Calculations on Ta3MnS6 (P63/mcm) with LDA yield a mean atomic volume of 15.6 A^3/atom.

With PBEsol, we obtain for Mg2PdAl (F-43m) a lowest ω_opt(Γ) (< 0 if imaginary) of 117.7 cm^-1.

Calculations on PtCo7Si4 (Pmm2) with SevenNet-0 (machine-learned potential) yield a lowest ω_opt(Γ) (< 0 if imaginary) of -97.68 cm^-1.

Calculations on titanium orthosilicate (Cmmm) (-3% biaxial strain in the (001) plane) with PET-MAD-S 1.6 (machine-learned potential) (remark: without LO-TO splitting) yield a highest optical phonon frequency at Γ of 931 cm^-1.

Calculations on zinc-blende gallium(III) nitride (F-43m) (+1.6% uniaxial strain along [001]) with LDA (remark: without LO-TO splitting) yield a highest optical phonon frequency at Γ of 553 cm^-1. In the lab, unstrained GaN (F-43m) shows a highest zone-centre phonon of 552 cm⁻¹.

With LDA, we obtain for α-SnSe (Pnma) (+1.5% uniaxial strain along [010]) (remark: doubtful) a mh* (harmonic average over directions) of 0.226 m0. In the lab, unstrained SnSe (orthorhombic, distorted NaCl, Pnma) shows a hole mass of 0.15 m_e.

With r²SCAN, we obtain for Mg6CdZnO8 (P2/m) (+1.5% biaxial strain in the (010) plane) an a of 5.318 angstrom, a unit-cell edge length b of 2.995 angstrom, a lattice parameter c of 10.24 angstrom, a D_calc of 4.666 g/cm^3, a mean nearest-neighbor separation of 2.118 angstrom and a shortest Cd–X distance (X in the first shell) of 2.293 angstrom.

Calculations on GeSi9 (R3m) with PBEsol yield a lowest ω_opt(Γ) (< 0 if imaginary) of 67.22 cm^-1.

Calculations on Hf3ZrO8 (C222) with PET-OMat-S (machine-learned potential) yield a lowest ω_opt(Γ) (< 0 if imaginary) of 112.5 cm^-1.

With SevenNet-0 (machine-learned potential), we obtain for RuNi6Al (P4/mmm) (-0.8% uniaxial strain along [110]) a mean atomic volume of 11.4 A^3/atom.

With PBEsol, we obtain for NbWMoSi6 (Fmm2) (+1.6% biaxial strain in the (001) plane) an a of 4.624 angstrom, a unit-cell edge length b of 8.058 angstrom, a lattice parameter c of 13.58 angstrom, a D_calc of 7.106 g/cm^3, a mean nearest-neighbor separation of 2.615 angstrom and a shortest Si–X distance (X in the first shell) of 2.603 angstrom.

With PBEsol, we obtain for GaAlTe3 (Imma) a ΔEf of -0.15 eV/atom.

With LDA, we obtain for zirconium tetrabromide (P2/c) a calculated minimum direct energy gap of 2.724 eV.

Calculations on Ni3Cu3Sn2 (R-3m) (at 16 GPa) with PBE yield a ΔV/V of -8.809 %.

Calculations on cinnabar-type mercuric telluride (+0.5% biaxial strain in the (0001) plane) with GW (G0W0@PBE) yield a calculated bandgap energy of 1.19 eV. Experimentally, unstrained HgTe (F-43m) has a band gap of 0 eV (a semimetal, at an unstated temperature).

With PBE, we obtain for Mg4ZnO5 (R-3m) a ΔEf of -2.40 eV/atom.